Calculated properties

PBEsol predicts that LaKSiS4 (P2_1/m, #11) (+1.2% biaxial strain parallel to (001)) has a V/N of 25.5 Å^3/atom.

SevenNet-l3i5 (machine-learned potential) gives AgK2SbBr6 (Fm-3m, #225) (under an applied pressure of 1 GPa) a V/N of 34.2 Å^3/atom.

PBEsol+D3(BJ) predicts that α-NaH2N (Fddd, #70) has a V/N of 10.0 Å^3/atom. In the lab, NaH2N (Fddd) shows a volume of 11.79 Å³/atom (diffraction).

r²SCAN predicts that Pd3CoGe2Si2 (Pm, #6) has a V/N of 14.6 Å^3/atom.